{"formula": "BaMg2P2", "sg": "#164", "xc": "DFT-PBE", "volume per atom [Å^3/atom]": 25.4}
{"formula": "ordered Ge0.25Si0.75", "sg": "#156", "measured": "Ge0.25Si0.75 (diamond-type random alloy, Fd-3m): highest zone-centre phonon 502 cm⁻¹ (film, 300 K, Raman scattering)", "xc": "DFT (LDA)", "remark": "without LO-TO splitting", "highest phonon wavenumber at q = 0 (without LO–TO splitting) [cm^-1]": 494}